Calculated properties

According to HSE06, Nb2O5 (niobium pentoxide) (C2/m) has a calculated minimum vertical gap between the valence and conduction bands of 4.14 eV. When Nb2O5 (orthorhombic, Pbam) is measured, the band gap is 3.5 eV.
At the HSE06 level, RbAg(CN)2 (I4/mcm) shows a calculated minimum vertical gap between the valence and conduction bands of 2.93 eV.
At the HSE06 level, Cs2PdBi2 (Cmcm) shows a calculated minimum vertical gap between the valence and conduction bands of 1.25 eV.
According to HSE06, CsAlI4 (cesium tetraiodoaluminate) (I-42m) has a calculated minimum vertical gap between the valence and conduction bands of 4.45 eV.
According to HSE06, LaLuSe3 (Cmcm) has a calculated minimum vertical gap between the valence and conduction bands of 1.65 eV.
At the HSE06 level, La2SiCl2 (P-3m1) shows a calculated minimum vertical gap between the valence and conduction bands of 0.84 eV.
At the r2SCAN+U level, Li3Co2(PO4)(P2O7) (P1) shows a calculated minimum vertical gap between the valence and conduction bands of 3.35 eV.
According to HSE06, Tl2CdF4 (I4/mmm) has a calculated minimum vertical gap between the valence and conduction bands of 4.33 eV.
According to r2SCAN+rVV10, Li5PO (P21/m) has a calculated minimum vertical gap between the valence and conduction bands of 1.96 eV.
At the HSEsol level, LaYCl3 (C2/m) shows a calculated minimum vertical gap between the valence and conduction bands of 0.94 eV, a ρ of 4.00 g cm⁻³ and an energy above the lowest-energy combination of other phases of 45 meV/atom.
At the HSE06 level, CsK2Ag3P2 (R-3m) shows a calculated minimum vertical gap between the valence and conduction bands of 1.61 eV.
According to HSE06, CsCuTe4 (P21/c) has a calculated minimum vertical gap between the valence and conduction bands of 1.10 eV.
At the r2SCAN level, ThCl4 (I41/a) shows a calculated minimum vertical gap between the valence and conduction bands of 4.22 eV.
According to PBE, FeAlF5 (Immm) has a calculated minimum vertical gap between the valence and conduction bands of 0.68 eV.
According to HSE06, CsGa4As3S2 (P-4m2) has a calculated minimum vertical gap between the valence and conduction bands of 1.62 eV.
At the r2SCAN+U level, CaV2O4 (Fddd) shows a calculated minimum vertical gap between the valence and conduction bands of 1.28 eV. Experiment gives CaV2O4 (calcium ferrite type, Pnma) an optical gap of 0.07 eV (polycrystal, onset of interband conductivity, optical conductivity).
According to r2SCANh, AlSi4C4N (I-4) has a calculated minimum vertical gap between the valence and conduction bands of 2.84 eV, a ρ of 3.24 g cm⁻³ and an energy above the lowest-energy combination of other phases of 148 meV/atom.
At the HSE06 level, BaBiO2Br (C2/m) shows a calculated minimum vertical gap between the valence and conduction bands of 4.74 eV.
According to PBE, NaZrSiN3 (Cmcm) has a calculated minimum vertical gap between the valence and conduction bands of 2.06 eV.
At the HSE06 level, CaNH (calcium imide) (Pnma) shows a calculated minimum vertical gap between the valence and conduction bands of 3.24 eV.
At the r2SCAN level, Li3TaO4 (lithium orthotantalate) (P2/c) (treated as non-magnetic) shows a calculated minimum vertical gap between the valence and conduction bands of 5.09 eV. As measured, Li3TaO4 (alloy, Fm-3m) has a smallest direct gap of 4.95 eV (diffuse reflectance).
At the PBE level, LiBe2H5 (P21) shows a calculated minimum vertical gap between the valence and conduction bands of 4.26 eV.
According to HSE06, LiCaF3 (Pnma) has a calculated minimum vertical gap between the valence and conduction bands of 10.51 eV.
At the r2SCAN+U level, Cs9Cr7O24 (R3) shows a calculated minimum vertical gap between the valence and conduction bands of 2.45 eV.